Calculated properties

* strontium metaniobate (SrNb2O6) (P-31m): SevenNet-l3i5+D3(BJ) (machine-learned potential) mean atomic volume 14.6 Å³/atom [experiment: SrNb2O6 (P21/c): volume 13.18 Å³/atom (diffraction)]
* C3H3BrN2O3 (P21/m), under 6 GPa: r²SCAN+rVV10 mean atomic volume 9.2 Å³/atom
* AlInO3 (R3c), (0001) biaxial strain, ε = -1%: PBEsol average electron effective mass 0.29 m_0
* Co8WTiTa2 (P-4m2), under 6 GPa: N12 net magnetization 0.14 Bohr magnetons per atom